Y₂InN (space group Cmcm, orthorhombic) | GGA-PBEsol | bulk elastic modulus 92 GPa
In₅NAs₃Sb (space group R3m, rhombohedral), selenium incorporated on the antimony sublattice (SeSb), 1 in 4 | HSE | energy of substitution -1.18 eV
hcp ruthenium, substitutional gold (AuRu), 1 in 36 | r2SCAN+rVV10 | energy of substitution 1.19 eV
Zr₂Si (dizirconium silicide) (space group P6̄2m, hexagonal), (101̄0) surface, 19.0 Å film | r²SCAN | γ_surf 2.03 J/m2
Hf₂S₃Se (space group P3m1, trigonal), neutral sulfur vacancy (VS) (site 3 of 3), 24-atom cell | r2SCAN+D3(BJ) (remark: doubtful: the moment doesn't fit the electron count, so bands are partly filled on this k-mesh) | total spin moment ms of the cell 1.337 μ_B | highest spin magnetic moment among all atomic sites 0.192 μ_B
Pb₅S₂Te₃ (space group C2/m, monoclinic) | r²SCAN | computed largest eigenvalue gap in the neighborhood of the Fermi level 0.876 eV | computed HOMO-LUMO gap 0.876 eV
TaSi2C3 (space group Cm), W substituting for Ta (site 2 of 2), 1 in 6 | MACE-MPA-0 (machine-learned potential) | energy of substitution 0.73 eV
TiRuAgAl(100) (space group I4̄m2, tetragonal), 3.7 Å film | AM05 | vacuum work function 3.40 eV
RuRh5Al6 (space group Immm), (001) surface, 6.3 Å film | GGA-PBEsol | γ_surf 2.30 J/m2
CdHgMg₄S₄Se₂ (space group Pm, monoclinic) | GGA-PBEsol | bulk elastic modulus 55 GPa
Ta₂Co (space group I4/mcm, tetragonal), chromium incorporated on the cobalt sublattice (CrCo), 1 in 8 | GGA-PBEsol | electronic DOS in a window of about ±0.4 eV centered on the Fermi energy 1.018 states/eV per atom
Ti₂InN (space group R3̄m, rhombohedral), gallium incorporated on the indium sublattice (GaIn), 1 in 7 | r²SCAN | length of lattice vector a 3.054 Å | unit-cell parameter c 21.01 Å | average of the 12 shortest interatomic distances from the doping site 2.980 Å | atomic volume change ΔΩ/Ω0 -1.435 %
BaLa₂Pt (space group R3̄m, rhombohedral), neutral lanthanum vacancy (VLa), 28-atom cell, from the pure elements | r²SCAN | E_f 1.95 eV
Pd₆Sn₂P (space group P31m, trigonal) | GGA-PBEsol | electronic DOS in a window of about ±0.4 eV centered on the Fermi energy 0.270 states/eV per atom
MoPd2Ge3 (space group Pmc21), neutral Mo-on-Pd antisite (5-fold site), 24-atom cell, from the pure elements | PET-MAD-S 1.6 (machine-learned potential) | E_f 1.88 eV
BaHfS3 (space group Cmcm) | HISS (remark: doubtful) | hole eff. mass (directional harmonic avg.) 0.516 m_e
AgAlClBr₃ (space group P1, triclinic) | GGA-PBEsol | average volume per atom 30.8 Å³/atom
Mg₂CdHgTe₄ (space group I4̄, tetragonal) | HSE | computed largest eigenvalue gap in the neighborhood of the Fermi level 1.898 eV | computed HOMO-LUMO gap 1.898 eV
In₄Se₃S (space group P3m1, trigonal) | rSCAN (remark: doubtful: it includes the strain energy of another functional's geometry) | enthalpy of formation -0.68 eV atom⁻¹
Ni₃Cu (space group C2/m, monoclinic) | HSE | electronic DOS in a window of about ±0.2 eV centered on the Fermi energy 0.406 states/eV per atom | electron spin polarization in an energy window around EF -45.51 % | highest spin magnetic moment among all atomic sites 0.814 μ_B
Hf2Ge (space group I4/mcm), Au substituting for Hf, 1 in 16 | DFT-LDA | electronic DOS in a window of about ±0.4 eV centered on the Fermi energy 0.573 states/eV per atom
Au₅Ag (space group P4/mmm, tetragonal), platinum incorporated on the silver sublattice (PtAg), 1 in 4 | GGA-PBEsol | energy of substitution 0.17 eV
B10N8AsP (space group C222) | SG4 | electronic DOS in a window of about ±0.4 eV centered on the Fermi energy 0.046 states/eV per atom | alloy formation enthalpy from the I4̄m2 parent compounds B₅N₄P and B₅N₄As 1.427 meV atom⁻¹
Cd5SeTe4 (space group Imm2), (100) surface, 9.1 Å film | HISS (remark: doubtful: it includes the strain energy of another functional's geometry) | γ_surf 0.27 J/m2
hexagonal lithium peroxide (space group P6₃/mmc, hexagonal), copper incorporated on the lithium sublattice (CuLi) (site 2 of 2), 25% Cu | HSE03 | computed largest eigenvalue gap in the neighborhood of the Fermi level 2.554 eV | computed HOMO-LUMO gap 0.581 eV | total spin moment ms of the cell 2 μ_B | highest spin magnetic moment among all atomic sites 0.829 μ_B [experiment: undoped LiO (P63/mmc): optical gap = 3.0 eV (powder, 295 K, UV/Vis diffuse reflectance)]
Sc₄HfAl₂(101̄1) (space group R3̄m, rhombohedral), 12.3 Å film | r²SCAN | computed bandgap energy 0.00 eV
HfTi₄Se₅Te₅ (space group P3m1, trigonal) | DFT-LDA | electronic DOS in a window of about ±0.4 eV centered on the Fermi energy 0.491 states/eV per atom
CrGe₂F₆ (space group P1̄, triclinic), neutral chromium vacancy (VCr), 36-atom cell, from the pure elements | rVV10 | E_f -0.84 eV
HfRhNiZn(100) (space group I4̄m2, tetragonal), 6.0 Å film | HSE | vacuum work function 4.08 eV
Ga₂SbS₄(100) (space group I4/m, tetragonal), 10.8 Å film | r²SCAN | vacuum work function 5.73 eV
InAuCuBi (space group P3m1, trigonal) | r²SCAN | enthalpy of formation -0.07 eV atom⁻¹
Sn5Ge2Si5 (space group P3m1), neutral Si-on-Ge antisite (site 2 of 2), 36-atom cell | r²SCAN | average outward relaxation of the first-neighbor shell around the defect -0.036 Å | maximum atomic displacement in the host lattice 0.039 Å